DFT results

At the DFT (LDA) level, a (10-10)-oriented Al1 Cu2 Ga1 O4 surface [P-3m1] (12.6 Å thick) shows a surface energy of 1.07 J/m2. At the mBJ level, α-LiGaO2 shows a theoretical widest gap near the Fermi level of 6.174 eV and a theoretical gap between filled and empty levels of 6.174 eV. As measured, LiGaO2 (Pna21) has an optical gap of 5.6 eV (at an unstated temperature, on a sample made by ion exchange). At the DFT-PBE level, a neutral vanadium-on-Ta antisite in C2 Ta1 V1 [P4/mmm] (vs. pure elements, 32 atoms/cell) (remark: doubtful: it includes the strain energy of another functional's geometry) shows a formation energy of 0.06 eV. According to DFT-PBEsol, WMoIn2As2 [C2/m] has a formation energy of 0.20 eV/atom. At the DFT-PBE level, the (11-20) surface of Ge3C [P3m1] (5.3 Å film) shows a work function of 4.78 eV. According to PET-OMat-S (machine-learned potential), a (001)-oriented Pb3 S1 Se2 surface [Immm] (12.8 Å thick) has a surface energy of 0.26 J/m2. According to DFT-PBE, Zr2W3Ti3Si8 [Pmm2] has a lattice constant a of 3.135 Å, a lattice constant b of 8.073 Å, a lattice constant c of 9.995 Å, a density of 7.236 g/cm³, a mean distance to the nearest neighbour of 2.625 Å and a mean distance from Zr to its 12 nearest neighbours of 2.934 Å. According to DFT-PBE, a neutral Si-on-C antisite (site 3 of 5) in ordered Ge0.2Si0.8C [R3m] (periodic cell with 40 atoms) has a mean outward shift of the defect site's first shell of neighbours of 0.215 Å and a largest shift of a host atom of 0.322 Å.